compound; symmetry; case; method; remark; result; expt.
LaScPd2InGa; P2/m; -; PBEsol; -; enthalpy of formation -0.78 eV atom⁻¹; -
Mg2ZnHg9S6Te6; Cm; -; r2SCAN; -; average volume per atom 29.7 Å^3/atom; -
ordered BBr1.5I1.5; Pm; -; rev-vdW-DF2; -; average volume per atom 34.5 Å^3/atom; -
Sn3P4; P-43m; +1.6% biaxial strain in the (111) plane, other dimensions held; mBJ; -; "optical absorption threshold at 10 per micron 1.845 eV; reflectivity R(λ = 589 nm) 38.55 %; 589 nm refractive index 4.078; Im(ñ) at 589 nm 0.871; 193 nm refractive index 1.207; Im(ñ) at 193 nm 2.488"; -
rock-salt RbCl; Fm-3m; -; HSE06@PBE; -; theoretical band-gap energy 6.33 eV; band gap = 8.2 eV (rocksalt, 80 K, direct, Γ15(3/2)-Γ1 interband threshold, optical absorption)
Sc4RhAg3; P4/mmm; -; LAK; -; DOS near EF (about ±0.2 eV) 0.755 states/eV per atom; -
Zr2TaS5Te; Cm; ε_biax = -1% in the (001) plane; r2SCAN+D3(BJ); -; "unit-cell parameter a 18.57 Å; lattice parameter b 3.552 Å; lattice parameter c 6.252 Å; volumetric mass density 5.243 g/cc; average nearest-neighbor distance 2.535 Å; minimum first-shell coordination distance d_min of Te 2.886 Å"; -
Hf2Ge; I4/mcm; +1.6% biaxial (110) strain at constant perpendicular cell length; HSE06; -; theoretical band-gap energy 0.00 eV; unstrained Hf2Ge (I4/mcm): band gap = 0 eV (metallic, no gap)
Cs3KRb2O6; Imm2; -; B1WC; -; theoretical Eg (direct) 3.327 eV; -
MnCdS2; P-4m2; -; r2SCAN+rVV10; not the ground state; "largest on-site spin moment 4.451 μ_B; optical transition energy (median) 5.578 eV"; -
LiGeBiSe3; P3m1; -; rev-vdW-DF2; -; min. optical phonon freq. at Γ (imag. as negative) 54.91 cm⁻¹; -
Ca3NiMnO6; R-3c; -2.4% biaxial strain in the (11-20) plane; LAK; not the ground state; largest on-site spin moment 2.738 μ_B; unstrained Ca3NiMnO6 (R-3c): ordered moment = 2.2 μB (for Mn, neutron powder diffraction)
Ag2HgSiS3Te; Cm; -; PBEsol; -; min. optical phonon freq. at Γ (imag. as negative) 20.57 cm⁻¹; -
lithium trisilicate; Pbcm; [100] axis strained uniaxially by +1.6%; HSE06; -; "maximum first-shell bond length around oxygen 1.657 Å; avg. transverse strain εT -0.392 %"; -
cupric molybdate-III; -; -; PBEsol; not the ground state; K0 96 GPa; bulk modulus = 67 GPa (α, powder, second-order Birch-Murnaghan fit, B0' fixed at 4, high-pressure XRD)
Ba2SrAlO; P4/mmm; -; HSE06; -; "C33 65.95 GPa; C44 27.38 GPa; isotropic Poisson ratio (VRH) 0.241; polycrystalline longitudinal elastic wave velocity vl 3.846 km/s; S-wave velocity of the polycrystalline material 2.247 km/s; θD^el 235.8 K"; -